| crystal | space group | case | theory | remark | result | measured |
|---|---|---|---|---|---|---|
| Y2MnNiCo2 | Pmma | m/n superlattice, m = 1, n = 1 | DFT-PBEsol | - | volume 14.9 Å^3/atom | - |
| BaNi2AsP | Cmmm | 1 + 1 superlattice | DFT (r2SCAN) | doubtful: it includes the strain energy of another functional's geometry | enthalpy of formation -0.81 eV per atom | - |
| CoPdPtNi2 | Pc | m/n superlattice, m = 2, n = 2 | DFT-PBEsol | - | enthalpy of formation 0.03 eV per atom | - |
| ordered W0.5Mo0.5Se2 | P-6m2 | - | B3LYP | - | calculated VBM–CBM gap 1.80 eV | W0.5Mo0.5Se2 (monolayer, P63/mmc): optical gap = 1.65 eV (monolayer, 12 K, photoluminescence) |
| ordered Al0.5Ga0.5As | P3m1 | m/n superlattice, m = 4, n = 4 | PW91 | - | volume 23.7 Å^3/atom | - |
| KTlTeCl6 | F-43m | m/n superlattice, m = 1, n = 1 | PET-OMat-S (machine-learned potential) | - | volume 31.1 Å^3/atom | - |
| zirconium ditelluride | - | two-dimensional crystal, two monolayers in the same orientation, tellurium above tellurium | PBE+D3(BJ) | - | vacuum work function 4.85 eV | - |
| SnPbSi4Ge6 | Pmm2 | m/n superlattice, m = 1, n = 1 | DFT-PBEsol | - | volume 23.8 Å^3/atom | - |
| TiSnO4 | P-421m | 2 + 2 superlattice | rigid-ion Morse (force field) | - | volume 11.2 Å^3/atom | - |
| A15 Nb3Pt | Pm-3n | - | DFT (r2SCAN) | - | density of states within about 0.4 eV of the Fermi energy 1.052 states/eV per atom | - |
| MgScAu6 | P-3m1 | m/n superlattice, m = 2, n = 2 | rev-vdW-DF2 | doubtful: it includes the strain energy of another functional's geometry | enthalpy of formation -0.50 eV per atom | - |
| NbSe2 | - | sheet | PBE+D3(BJ) | - | enthalpy of formation -0.73 eV per atom | - |
| ZrTiSi2N4O2 | P1 | 1 + 1 superlattice | DFT-PBE | - | ρ_calc 3.187 g/cc; mean NN distance 1.731 Å; a 5.316 Å; b-axis length 5.580 Å; cell length c 5.681 Å; mean bond length at the Zr site for 5-fold coordination 2.145 Å | - |
| tungsten disulfide | - | two-dimensional crystal | PBE+D3(BJ) | - | enthalpy of formation -0.87 eV per atom | - |
| SnS2 | - | sheet, two layers, turned 180°, S over S | r²SCAN+D3(BJ) | - | calculated VBM–CBM gap 1.86 eV | - |
| CrB-type nickel monoboride | - | - | DFT-PBEsol | - | enthalpy of formation -0.30 eV per atom | formation enthalpy = -46.4 kJ/mol, or -0.24 eV/atom (orthorhombic, 298 K) |
| gallium(II) sulfide | - | two-dimensional crystal, 2L, θ = 180°, S atop Ga | PET-OMAD-S+D3(BJ) (machine-learned potential) | - | bilayer E_bind per unit area 0.426 J m-2 | - |
| NiAuMgZn | P4/mmm | m/n superlattice, m = 1, n = 1 | DFT (LDA) | - | density of states within about 0.4 eV of the Fermi energy 0.436 states/eV per atom | - |
| ordered AlSb0.5As0.5 | Pca21 | m/n superlattice, m = 2, n = 2 | PBE+D3(BJ) | - | harmonic average of the effective mass of holes over crystal directions 0.250 m0 | - |
| ordered Cs0.5K0.5SnP | P3m1 | m/n superlattice, m = 2, n = 2 | DFT (r2SCAN) | - | volume 31.7 Å^3/atom | - |
| MoTe2 | - | sheet | optB88-vdW | - | IP 5.13 eV | - |
| Ti4CN3 | Cmmm | - | revTPSS | - | density of states within about 0.4 eV of the Fermi energy 0.349 states/eV per atom | - |
| MnSO4 | Cmcm | - | DFT-PBE | - | maximum site-projected spin moment 4.140 μ_B | ordered moment = 4.8 μB (for Mn, 4.2 K, neutron powder diffraction) |
| TaVC2 | P-6m2 | - | AM05 | - | net magnetic moment μ 0.00 μ_B/atom | - |
| HfTi | P-6m2 | 1 + 1 superlattice | PET-MAD-S 1.6 (machine-learned potential) | - | volume 20.1 Å^3/atom | - |
| ordered In0.5Al0.5Sb0.25As0.25P0.5 | Pmm2 | m/n superlattice, m = 1, n = 1 | DFT (LDA) | - | bulk modulus B 68 GPa | - |
| PbI2 | - | sheet, two layers, turned 180°, I over a deeper I | SCAN | - | conduction band minimum below the vacuum level 3.87 eV | - |
| ordered Hf0.5Ti0.5Ta0.5Nb0.5N2 | P2/m | m/n superlattice, m = 1, n = 1 | DFT-PBE | - | enthalpy of formation -1.46 eV per atom | - |
| ordered Mg0.5Zn0.5S0.25Se0.5Te0.25 | P-421m | m/n superlattice, m = 2, n = 2 | DFT (LDA) | - | calculated VBM–CBM gap 1.49 eV | - |
| Cs2TlInCl6 | Fm-3m | 1 + 1 superlattice | SCAN | - | average electron effective mass 0.38 m0 | - |
| In2AlGaAs4 | Pm | 1 + 1 superlattice | DFT-PBEsol | - | volume 25.3 Å^3/atom | - |
| SrPbPI | - | sheet | DFT (LDA) | - | enthalpy of formation -1.00 eV per atom | - |